compound	space group	case	functional	remark	result	expt.
K2V2Sb2O7	P-3m1	-	PBE+U	-	magnetic moment 0.0 μB per atom	-
Au1 Cu3 Sn4	P2/m, No. 10	at 4.5 GPa	GGA-PBE	-	density of states within about 0.2 eV of the Fermi energy 0.325 states/eV per atom	-
Cd1 Na1 O2	P4/mmm, No. 123	-	MACE-MPA-0 (machine-learned potential)	-	modulus of rigidity (Hill average) 30.25 GPa; VRH Young's modulus 80.26 GPa; stiffness matrix element C11 118.1 GPa; stiffness matrix element C12 74.72 GPa; stiffness matrix element C13 35.17 GPa; stiffness matrix element C33 168.1 GPa	-
Cd3 Mg1 S6 Zn2	P3m1, No. 156	(0001) in-plane biaxial strain of +2%	HSE06@PBE	-	calculated band gap E$_{g}$ 2.4 eV	-
AlB5N6	R3	at 6 GPa	GFN1-xTB (tight binding)	-	harmonic average of the effective mass of holes over crystal directions 1.044 m_0	-
ordered IrSi$_{0.25}$Ge$_{0.75}$	Pm, No. 6	at the lattice parameters of Ni$_{4}$SiGe$_{3}$	WC	-	density of states within about 0.2 eV of the Fermi energy 0.497 states/eV per atom	-
B2 NiAl	Pm-3m	-	rSCAN	-	bulk modulus 176 GPa	bulk modulus 158 GPa
ordered Cs$_{0.6}$Na$_{0.4}$Cl	P4/mmm, No. 123	-	GGA-PBE	doubtful	harmonic average of the effective mass of holes over crystal directions 1.977 m_0	-
Mo1 S4 Sn1	P-6m2, No. 187	(0001) in-plane biaxial strain of +1.5%	r²SCAN+rVV10	without LO-TO splitting	highest optical phonon frequency at Γ 418 cm^-1	-
cubic LaAlO$_{3}$	-	(001) in-plane biaxial strain of +2%	GGA-PBE	-	D$_{calc}$ 6.251 g cm⁻³; average nearest-neighbour interatomic distance 2.070 angstrom; minimum first-shell distance around Al 1.879 angstrom; distance from Al to its farthest first-shell neighbor 1.944 angstrom; ε$_{⊥}$ (normal to the (001) plane) -1.426 %	unstrained LaAlO3 (perovskite, R-3c): density 6.532 g/cm³ (from unit-cell volume)
ordered In$_{0.5}$Ga$_{0.5}$Te	I222, No. 23	(100) in-plane biaxial strain of +1%	WC	-	cell volume per atom 30 Å3/atom	-
Pt2PdTiSi4	Pm	on the lattice of Pt2PdNiSi4	revPBE	-	calculated band gap E$_{g}$ 0.0 eV	-
Co1 Ge1 Na2 O4	Pmn2$_{1}$, No. 31	(100) in-plane biaxial strain of -2%	SevenNet-l3i5 (machine-learned potential)	-	cell volume per atom 13 Å3/atom	unstrained Co1 Ge1 Na2 O4 (Pc): volume 13.38 Å³/atom (diffraction)
Fe1 Mg3 O8 Si2	Pmc2$_{1}$, No. 26	+2.25% uniaxial strain parallel to [010]	GGA-PBEsol	-	cell volume per atom 11 Å3/atom	-
ordered Cd$_{0.25}$Mg$_{0.75}$O	Pm, No. 6	-	GGA-PBE	-	cell volume per atom 13 Å3/atom	-
Cr1 S4 Ta1	P-6m2, No. 187	-	rev-vdW-DF2	-	frequency of the lowest Γ-point optical mode (negative values denote imaginary frequencies) 28.01 cm^-1	-
C2 Si1 Ti1	P3m1, No. 156	-	GGA-PBE	-	stiffness matrix element C33 350.9 GPa; stiffness matrix element C44 33.07 GPa; ν$_{H}$ 0.331; polycrystalline longitudinal elastic wave velocity v$_{l}$ 8.843 km/s; v$_{t}$ (polycrystal) 4.449 km/s; θ$_{D}$ from the mean sound velocity 651.9 K	-
Li1 Sb1 Se2	I4$_{1}$/amd, No. 141	(100) in-plane biaxial strain of -1.5%	GGA-PBE	-	cell volume per atom 23 Å3/atom	-
Nb1 Se4 W1	-	two-dimensional (2D) nanosheet	GGA-PBE	-	formation energy -0.7 eV/atom	-
B2 RbCl	-	(110) in-plane biaxial strain of +1.2%	MACE-MPA-0 (machine-learned potential)	-	cell volume per atom 32 Å3/atom	unstrained RbCl (Fm-3m): volume 35.60 Å³/atom (diffraction)
Hg2TeS	Cm	-	LDA	-	calculated band gap E$_{g}$ 0.0 eV	-
ordered Mg$_{0.5}$Hg$_{0.5}$Se	R3m, No. 160	+1.6% equibiaxial strain in (0001), other strain components zero	MACE-MPA-0 (machine-learned potential)	-	E(ε) − E(0) 4.488 meV/atom; direction-averaged in-plane stress σ$_{ip}$ (positive for tension) 1.494 GPa	-
MgGeNP	P3m1	-	GGA-PBEsol	-	electron band mass 0.32 m_0	-
Pt3 Sb1	I4/mmm, No. 139	sheared by +1.5% between the [100] and [001] axes	GGA-PBEsol	doubtful	density of states within about 0.2 eV of the Fermi energy 0.180 states/eV per atom	-